ZrPd3Si3 (Cmcm)
functional: r²SCAN
mean atomic volume: 15.1 Å^3/atom
experimental value: volume = 14.91 Å³/atom (295 K, diffraction)

KTl(CN)₄ (I4₁/a, tetragonal)
functional: r2SCAN+rVV10
mean atomic volume: 19.7 Å^3/atom
experimental value: volume = 21.34 Å³/atom (295 K, diffraction)

NbMnB₃ (Cmcm, orthorhombic), no spin
functional: r²SCAN
mean atomic volume: 8.8 Å^3/atom

PdF2-type MgF₂
functional: r2SCAN+rVV10
mean atomic volume: 9.9 Å^3/atom
experimental value: MgF2 (P42/mnm): volume = 10.88 Å³/atom (diffraction)

Ca5ZnO6 (C2/m)
functional: r2SCAN+rVV10
mean atomic volume: 12.9 Å^3/atom

CaPt₄Si₂ (Pnma, orthorhombic)
functional: r²SCAN
mean atomic volume: 16.5 Å^3/atom

MgNi₂O₄ (I4₁/amd, tetragonal)
functional: r2SCAN+U+rVV10
mean atomic volume: 9.9 Å^3/atom

RbFeCl₄ (Pnma, orthorhombic)
functional: r2SCAN+U+rVV10
mean atomic volume: 29.7 Å^3/atom
experimental value: volume = 31.08 Å³/atom (293 K, diffraction)

Hg2Cd2ZnTe5 (I-4m2)
functional: HSE06+D3
mean atomic volume: 32.3 Å^3/atom

Lu₂CdS₄ (Fd-3m, cubic)
functional: r²SCAN
mean atomic volume: 24.3 Å^3/atom
experimental value: volume = 23.41 Å³/atom (diffraction)

Mg₃Zn₁₂SnS₁₆ (I-43m, cubic)
functional: r²SCAN
mean atomic volume: 20.9 Å^3/atom

Cs₂Co₃S₄ (Ibam, orthorhombic)
functional: r²SCAN
mean atomic volume: 24.6 Å^3/atom
experimental value: volume = 24.73 Å³/atom (diffraction)